- hexagonal Nd3AgSiSe7 (space group P6_3, No. 173): HSE06 hybrid DFT (remark: 4f levels left out) theoretical least direct gap 2.38 eV
- tetragonal K2CaMgBi2 (space group P-4m2, No. 115): r²SCAN+rVV10 theoretical least direct gap 1.11 eV, theoretical band gap with spin-orbit coupling 0.67 eV
- monoclinic K3ScTe3 (space group C2/m, No. 12): HSE06 hybrid DFT theoretical least direct gap 2.59 eV, theoretical band gap with spin-orbit coupling 2.49 eV, theoretical least direct gap with spin-orbit coupling 2.51 eV
- monoclinic ordered MoTe0.5Se1.5 (space group Pm, No. 6): HSE06 hybrid DFT theoretical least direct gap 0.37 eV, theoretical band gap with spin-orbit coupling 0.00 eV [measured: MoTe0.5Se1.5 (alloy, P63/mmc): optical gap 1.42 eV (1 layer, photoluminescence peak)]